Computed values

Sc2CrFeO6 (R3) / PET-OMat-S (machine-learned potential) / bulk modulus 174 GPa
CaCeRu2O6 (R32), at 2 GPa / r2SCAN / density of states within about 0.2 eV of the Fermi level 0.457 states/eV per atom / spin polarisation near the Fermi level -99.76 % / largest spin moment on one atom 0.924 μB
Ga5P2As3 (R3m), +1.5% uniaxial strain along [11-20] / PBEsol / lattice constant a 3.940 Å / lattice constant c 48.14 Å / density 4.845 g/cm³ / mean distance to the nearest neighbour 2.392 Å / shortest distance from Ga to its first shell of neighbours 2.357 Å / longest distance from Ga to its first shell of neighbours 2.451 Å
CdZnSn2O6 (R3), +0.75% biaxial strain in the (10-10) plane / PBE0@PBE / calculated band gap 3.8 eV
Pr2CdTiO6 (Fm-3m) / PBEsol (remark: doubtful) / density of states at the Fermi level 2.693 states/eV per atom / spin polarisation near the Fermi level 99.19 %
Mg7Ta (Fm-3m), +2% uniaxial strain along [001] / EAM (force field) / volume 22 Å³ per atom
anatase TiO2 (I41/amd), +3% biaxial strain in the (001) plane / PBEsol / strain normal to the (001) plane -3.917 %
alpha-gallia, at 6 GPa / PBEsol / change in volume -2.545 %
KFeGe3O8 (P-1) / PBE+U / largest spin moment on one atom 4.260 μB
WMoC (Pnc2), +2% uniaxial strain along [100] / PBEsol / density of states within about 0.4 eV of the Fermi level 0.516 states/eV per atom / energy relative to the unstrained cell 5.877 meV/atom / uniaxial stress, positive in tension 7.886 GPa
YScGa4N6 (Cm), +2.4% biaxial strain in the (001) plane / PBE / volume 13 Å³ per atom
In4GaSb5 (R3m) / PET-OMat-S (machine-learned potential) / formation energy -0.1 eV per atom
Ge3N4 (P31c) / LDA (remark: doubtful: it includes the strain energy of another functional's geometry) / formation energy -0.3 eV per atom; vs measured: Ge3N4 (phase not stated): formation enthalpy = -63 kJ/mol
MoPd2NiGe2 (P-4m2), -2.4% biaxial strain in the (100) plane, other dimensions held / r2SCAN (remark: doubtful: the cells may differ in a second way, such as a distortion that only some of them made, so their differences needn't come from the stated change) / mean distance to the nearest neighbour 2.427 Å / shortest distance from Mo to its first shell of neighbours 2.489 Å / longest distance from Mo to its first shell of neighbours 2.538 Å
LiSrP (P-62m) / PET-OMat-S (machine-learned potential) / bulk modulus 43 GPa
AlB6N7 (Fmm2), at 2 GPa / r2SCAN+D3(BJ) / longest distance from Al to its first shell of neighbours 1.742 Å / change in volume -4.460 %
Bi2RuAlO6 (Fm-3m) / r2SCAN (remark: doubtful) / largest spin moment on one atom 0.858 μB
PbAl2ZrO6 (P4/mmm), at 12 GPa / PBEsol / lattice constant a 3.633 Å / lattice constant c 7.329 Å / density 7.696 g/cm³ / mean distance to the nearest neighbour 1.958 Å / shortest distance from Pb to its first shell of neighbours 2.569 Å / longest distance from Pb to its first shell of neighbours 2.767 Å
EuGe2-type barium silicide, -3% biaxial strain in the (0001) plane / PET-MAD-S 1.6 (machine-learned potential) / lowest optical phonon at the zone centre (negative if imaginary) 133.3 cm⁻¹
W2CoCu (P4/mmm) / PBEsol / density of states within about 0.2 eV of the Fermi level 0.873 states/eV per atom / mean Fermi velocity 3.597 10⁵ m/s
Mn2CuCoGe2 (P-6m2) / PW91 / magnetic moment 1.0 μB per atom
Li2PtO2 (Immm) / HSE06 / calculated band gap 3.6 eV
Ni2BiBr (P-4m2) / PBEsol / density 8.057 g/cm³ / mean distance to the nearest neighbour 2.433 Å / lattice constant a 3.449 Å / lattice constant c 7.039 Å / mean distance from the Bi site to its 4 nearest neighbours 2.528 Å
LiCrO2 (C2/m) / PBEsol / hole mass (harmonic mean over directions) 2.191 m_e / largest spin moment on one atom 2.231 μB; vs measured: LiCrO2 (R-3m): ordered moment = 2.68 μB (for Cr, give or take 0.13)